DFT results

Ca1 O2 (Fm-3m) | AM05 (remark: doubtful: a missing or small moment may come from starting with too little spin, or none) | near-Fermi-level density of states (DOS, window half-width ≈ 0.2 eV) 2.007 states/eV per atom | mean Fermi velocity ⟨vF⟩ 2.115 10⁵ m/s
Ba2 Na1 O6 Pt1 (P4/mmm) | DFT (PBEsol) | E_form -1.3 eV/atom
SiC2N4 (Pn-3m), +2.4% biaxial strain in the (111) plane | SevenNet-0 (machine-learned potential) | cell volume per atom 20 Å3/atom
Mn1 O4 Pt1 (C2/m) | PBEsol+SOC | highest spin moment of any atom 2.836 Bohr magnetons | magnitude of the largest atomic orbital magnetic moment 0.013 Bohr magnetons
Ag4 Au5 Pd1 (Cmmm) | PET-OMat-S (machine-learned potential) | G_Hill 24.36 GPa | modulus of elasticity (Hill average) 68.32 GPa | Poisson's ratio νH in the Hill approximation 0.402 | polycrystalline longitudinal sound velocity 3.211 km s⁻¹ | vt (polycrystal) 1.299 km s⁻¹ | Debye temperature derived from elastic moduli 168.7 K
Cd2Zn3Ga3 (R32) | optB88-vdW (remark: doubtful) | near-Fermi-level density of states (DOS, window half-width ≈ 0.2 eV) 0.342 states/eV per atom
La3Cu (Pnma) | DFT (PBEsol) | cell volume per atom 29 Å3/atom
Ni1 Si1 (C2/m), same cell size and shape as NiGe | HSE06 hybrid DFT | calculated energy band gap 0.0 eV; vs observed: unstrained Ni1 Si1 (Pnma): band gap 0 eV (a metal, no gap)
Bi1 S1 Te1 Tl1 (R3m) | SevenNet-0 (machine-learned potential) | elastic stiffness coefficient c44 12.45 GPa | Poisson's ratio νH in the Hill approximation 0.322 | polycrystalline longitudinal sound velocity 2.392 km s⁻¹ | vt (polycrystal) 1.225 km s⁻¹ | Debye temperature derived from elastic moduli 128.3 K
Sn6H18F2N2Pd (C2/m), at 1.5 GPa | HSE06 hybrid DFT | calculated energy band gap 3.1 eV
Co8 Ir1 (I4/mmm), at p = 12 GPa | PBEsol+DMFT | largest long-lived d-shell local moment in the paramagnetic state 0.498 Bohr magnetons | largest instantaneous d-shell moment m_inst 1.549 Bohr magnetons | quasiparticle mass renormalisation 1.774
Cu2GaAlTe2Se2 (C2) | mBEEF | electron band mass 0.12 m₀